BaSrTi$_2$O$_6$ (BST50) (R3m) by rSCAN -> formation energy from the elements -3.46 eV per atom
MnTe (P63/mmc) by DFT-PBEsol -> atomic volume 21.1 Å³ per atom [expt.: MnTe (Fm-3m): volume = 26.73 Å³/atom (diffraction)]
K$_3$B$_2$Ta$_2$NbO$_{12}$ (Amm2) by PBE0 -> computed direct gap E$_g$,dir 4.663 eV
V$_2$Zr$_2$C$_3$N (R-3m) by DFT-PBEsol -> DOS within ~0.2 eV of E$_F$ 0.523 states/eV per atom
GeSiN$_2$O (Cm), under biaxial strain of -1.2% in the (001) plane by PET-MAD-S 1.6 (machine-learned potential) -> atomic volume 12.7 Å³ per atom
ZrPt$_3$Se$_5$Te$_3$ (P3m1), under biaxial strain of -1% in the (0001) plane by PBE+D3(BJ) -> atomic volume 22.6 Å³ per atom
SiGe (Pmm2) by B3LYP -> computed electronic band gap 1.57 eV [expt.: Si0.5Ge0.5 (alloy, amorphous): optical gap = 1.45 eV (film, hydrogenated a-Si,Ge:H, about 50 at.% Ge, glow discharge, Tauc plot)]
AlScInN$_3$ (C2/m), 57% unlike-species pairs, C2 ordering by PET-OMat-S (machine-learned potential) -> atomic volume 11.0 Å³ per atom
Pb$_2$SnTiO$_6$ (P4mm) by DFT-PBEsol -> computed direct gap E$_g$,dir 2.223 eV
KLaSnRuO6 (F-43m) by MACE-MPA-0 (machine-learned potential) -> formation energy from the elements -1.92 eV per atom
Ca$_3$Ag$_3$P$_2$As (P-6) by PBE+D3 (remark: doubtful: it includes the strain energy of another functional's geometry) -> formation energy from the elements -0.87 eV per atom
Ge$_3$Si$_3$N$_8$ (R3) by PET-OMAD-S (machine-learned potential) -> bulk modulus K 223 GPa